{"formula": "trigonal Mg₃HfCo₈", "sg": "P3m1, no. 156", "case": "neutral Mg-on-Co antisite (site 3 of 4), 36-atom cell", "xc": "DFT (PBEsol)", "density of states N(E) averaged over approximately E_F ± 0.4 eV [states/eV per atom]": 1.102, "spin polarisation near the Fermi level [%]": -38.99, "total magnetic moment per cell [Bohr magnetons]": 23.12, "highest spin magnetic moment among all atomic sites [Bohr magnetons]": 1.262}
{"formula": "monoclinic ordered Ga₀.₄Al₀.₆P", "sg": "C2, no. 5", "xc": "HSE06 hybrid DFT", "calculated minimum direct band gap [eV]": 2.831}
{"formula": "monoclinic Nb₃CN₂(0 1 0) surface", "sg": "P2₁, no. 4", "case": "15.6 Å film", "xc": "DFT (PBEsol)", "density of states N(E) averaged over approximately E_F ± 0.2 eV [states/eV per atom]": 0.364}
{"formula": "monoclinic ordered GaTe₀.₅Se₀.₅", "sg": "C2/m, no. 12", "case": "two-dimensional (2D) nanosheet, 2 layers", "xc": "rVV10", "electron affinity [eV]": 4.48}
{"formula": "monoclinic Sc₈Se₃S₄", "sg": "C2/m, no. 12", "case": "N-for-S substitution (site 3 of 3), 1 in 8", "xc": "r2SCAN meta-GGA", "cell parameter a [Å]": 10.54, "lattice parameter b [Å]": 10.49, "lattice parameter c [Å]": 7.416, "mean dopant–neighbour distance over the 6 closest atoms [Å]": 2.319, "ΔV/V (per-atom volumes) [%]": -2.014}
{"formula": "rhombohedral La₂FeZnO₆", "sg": "R-3, no. 148", "case": "neutral Fe-on-La antisite, 40-atom cell, from the pure elements", "xc": "r²SCAN+rVV10", "remark": "doubtful: the cells may differ in a second way, such as a distortion that only some of them made, so their differences needn't come from the stated change", "E_f [eV]": 7.43}
{"formula": "YNbSi", "sg": "P4/nmm", "case": "(100) surface, 13.9 Å film", "xc": "r²SCAN+SOC", "surface energy [J/m2]": 1.87}
{"formula": "hexagonal Zr₂N₂Te", "sg": "P6₃/mmc, no. 194", "case": "As-for-Te substitution, 1 in 6", "xc": "DFT (PBEsol)", "density of states N(E) averaged over approximately E_F ± 0.4 eV [states/eV per atom]": 0.132}
{"formula": "tetragonal YHfSb", "sg": "P4/nmm, no. 129", "xc": "HSE06 hybrid DFT", "density of states N(E) averaged over approximately E_F ± 0.2 eV [states/eV per atom]": 0.648}
{"formula": "tetragonal Ca₂ZnSn", "sg": "P4/mmm, no. 123", "xc": "vdW-DF2", "density of states N(E) averaged over approximately E_F ± 0.4 eV [states/eV per atom]": 0.431}
{"formula": "Cs2AgAs", "sg": "Cmcm", "xc": "optB88-vdW", "remark": "doubtful: it includes the strain energy of another functional's geometry", "formation enthalpy [eV atom⁻¹]": -0.47}
{"formula": "zinc blende CdTe", "sg": "F-43m, no. 216", "xc": "bond-order (force field)", "volume per atom [Å³ per atom]": 34.1, "lab value": "volume 34.01 Å³/atom (diffraction)"}
{"formula": "orthorhombic ScAgSe₂(0 0 1) surface", "sg": "P2₁2₁2₁, no. 19", "case": "19.6 Å film", "xc": "r2SCAN meta-GGA", "ionisation energy [eV]": 5.99}
{"formula": "rhombohedral Rh₃Ga₂Al₂(0001) surface", "sg": "R-3m, no. 166", "case": "6.7 Å film", "xc": "HISS+SOC", "density of states N(E) averaged over approximately E_F ± 0.2 eV [states/eV per atom]": 0.422}
{"formula": "tetragonal CdZn₄S₄Se(1 0 0) surface", "sg": "I-4m2, no. 119", "case": "7.8 Å film", "xc": "MS-B86bl", "remark": "doubtful: it includes the strain energy of another functional's geometry", "surface energy [J/m2]": 0.31}
{"formula": "monoclinic Ni₃Pd₃C₂", "sg": "C2, no. 5", "xc": "PET-OMat-S (machine-learned potential)", "speed of sound (shear waves, polycrystal) [km/s]": 2.332, "θ_D from the mean sound velocity [K]": 345.4}
{"formula": "In₂Ga₄Te₅Se", "case": "neutral Se-on-Te antisite (site 5 of 5) in a sheet, 36-atom cell", "xc": "EV93", "remark": "doubtful", "ionisation energy [eV]": 4.84}
{"formula": "monoclinic In₄Ga₄P₇As", "sg": "Cm, no. 8", "case": "Pb-for-In substitution (site 1 of 4), 1 in 12", "xc": "PBEsol+D3", "remark": "doubtful: it includes the strain energy of another functional's geometry", "ΔE_sub [eV]": 1.56}
{"formula": "monoclinic In₂Al₃PAs₄(0 1 0) surface", "sg": "Cm, no. 8", "case": "4.1 Å film", "xc": "HSE06 hybrid DFT", "calculated minimum direct band gap [eV]": 2.585}
{"formula": "rhombohedral MgTe", "sg": "R-3m, no. 166", "case": "neutral Te vacancy, 28-atom cell", "xc": "HSE06+D3(BJ)", "calculated largest energy gap near the Fermi level [eV]": 2.217, "calculated HOMO-LUMO gap [eV]": 2.217, "lab value": "undoped MgTe (phase not stated): band gap 3.49 eV"}
{"formula": "tetragonal BaPtIrGe₂", "sg": "I-4m2, no. 119", "case": "neutral interstitial Ir, 25-atom cell, from the pure elements", "xc": "rev-vdW-DF2", "remark": "doubtful: it includes the strain energy of another functional's geometry", "E_f [eV]": 2.61}
{"formula": "monoclinic HfGe₂SiO₈", "sg": "Pm, no. 6", "case": "neutral Si vacancy, 48-atom cell", "xc": "HSE06 hybrid DFT", "remark": "doubtful: a hybrid seldom loses a moment, so this one has probably kept a false state from its start", "calculated largest energy gap near the Fermi level [eV]": 1.831, "calculated HOMO-LUMO gap [eV]": 1.601, "total magnetic moment per cell [Bohr magnetons]": 0.000, "highest spin magnetic moment among all atomic sites [Bohr magnetons]": 0.676}
{"formula": "tetragonal Ti₃Co₅Al₂(1 0 1) surface", "sg": "P4/mmm, no. 123", "case": "11.4 Å film", "xc": "DFT (PBEsol)", "density of states N(E) averaged over approximately E_F ± 0.2 eV [states/eV per atom]": 0.725, "spin polarisation near the Fermi level [%]": 12.21, "highest spin magnetic moment among all atomic sites [Bohr magnetons]": 0.528}
{"formula": "tetragonal RhSn₄(1 1 0) surface", "sg": "I4₁/acd, no. 142", "case": "6.6 Å film", "xc": "HSE03", "remark": "doubtful: it includes the strain energy of another functional's geometry", "surface energy [J/m2]": 0.73}
{"formula": "tetragonal Fe₃CoPt₄", "sg": "P4/mmm, no. 123", "xc": "PET-OMat-S (machine-learned potential)", "elastic stiffness coefficient c44 [GPa]": 107.4, "Poisson's ratio (Voigt–Reuss–Hill average)": 0.289, "v_L (polycrystal) [km/s]": 4.439, "speed of sound (shear waves, polycrystal) [km/s]": 2.417, "θ_D from the mean sound velocity [K]": 334.3}
{"formula": "triclinic Fe₄AsP₃Se₄", "sg": "P1, no. 1", "xc": "HSE06 hybrid DFT", "crystallographic density D_x [g cm⁻³]": 6.775, "average distance from each atom to its closest neighbor [Å]": 2.287, "cell parameter a [Å]": 5.724, "lattice parameter b [Å]": 5.700, "lattice parameter c [Å]": 5.764, "average distance from P to its 4 nearest neighbors [Å]": 2.320}
{"formula": "Sc₂Zn₂Sn", "case": "film, in (100) orientation,, about 10 Å thick (on the ordered crystal's own axes)", "xc": "DFT (PBEsol)", "density of states N(E) averaged over approximately E_F ± 0.2 eV [states/eV per atom]": 0.727}
{"formula": "hexagonal Mg₁₄CuBi", "sg": "P-6m2, no. 187", "case": "Li-for-Mg substitution (next to 12 Mg), 1 in 28", "xc": "HSE06 hybrid DFT", "density of states N(E) averaged over approximately E_F ± 0.4 eV [states/eV per atom]": 0.359}
{"formula": "tetragonal Pt₈Sn(1 0 0) surface", "sg": "I4/mmm, no. 139", "case": "8.4 Å film", "xc": "HSE06 hybrid DFT", "remark": "doubtful: it includes the strain energy of another functional's geometry", "surface energy [J/m2]": 1.99}
{"formula": "rock-salt TaC", "sg": "Fm-3m", "case": "Rh substituting for Ta, 1 in 16", "xc": "r2SCAN meta-GGA", "density of states N(E) averaged over approximately E_F ± 0.4 eV [states/eV per atom]": 0.340}
{"formula": "orthorhombic CdZnSSe(1 0 0) surface", "sg": "Pmn2₁, no. 31", "case": "4.0 Å film", "xc": "HSE06 hybrid DFT", "electron affinity [eV]": 3.23}
{"formula": "Co6NiCu3", "sg": "P3m1", "xc": "r2SCAN meta-GGA", "density of states N(E) averaged over approximately E_F ± 0.4 eV [states/eV per atom]": 0.724, "spin polarisation near the Fermi level [%]": -61.52, "highest spin magnetic moment among all atomic sites [Bohr magnetons]": 1.899}